When Ga2InP3 (space group Cc, #9) is calculated with r2SCAN meta-GGA, the density is 4.38 g/cm³, the energy above competing phases is 15 meV/atom and the cohesive energy is 3.50 eV/atom. When Sn7CrAl16O32 (space group Cm, #8) is calculated with r2SCAN meta-GGA (remark: the magnetic order is undecided), the largest atomic moment is 3.11 μB, the magnetisation is 0.06 T and the lead of parallel spins over the best other order is 0.0 meV per magnetic atom. We ran r2SCAN meta-GGA on the (10-14) facet of ordered GeTe0.5Se0.5 (space group R-3m, #166) and found that its surface energy is 0.14 J/m². We ran HSE06 hybrid DFT on Zr3Ca5F22 (space group P21212, #18) and found that its theoretical band gap is 7.79 eV. We ran the study of adsorption in HSE06 (starting from r²SCAN+rVV10's structures) on the (10-2) facet of InSb3Se6 (space group P21/m, #11) and found that its adsorption energy of CO by HSE06 is -0.03 eV. We ran G0W0 with spin-orbit coupling on Ga7BiSe20 (space group Cm, #8) and found that its theoretical band gap is 1.79 eV. We ran r²SCAN+rVV10 on the (50-52) surface of PtBrCl (space group R-3m) and found that its surface energy is 0.17 J/m². When GaSm2Ge (space group P21/m, #11) is calculated with r2SCAN meta-GGA, the shear modulus is 52 GPa and the Young's modulus is 126 GPa. As measured, CuMg2 (Fddd) has a formation enthalpy of -29.41 kJ/mol (calorimetry). We ran r2SCAN meta-GGA on CuMg2 (space group Fddd, #70) and found that its energy of formation is -0.10 eV per atom. We ran r2SCAN meta-GGA on the neutral indium vacancy in shandite-type SnInCo3S2 (remark: unsure) and found that its change of the net moment by a vacancy is 0.00 μB. We ran r2SCAN meta-GGA on Ag2P3 (space group C2/m, #12) and found that its volume is 19.6 Å³ per atom. We ran HSE06 hybrid DFT on PdK2S2 (space group Immm, #71) and found that its theoretical least direct gap is 2.86 eV and its theoretical band gap with spin-orbit coupling is 2.26 eV.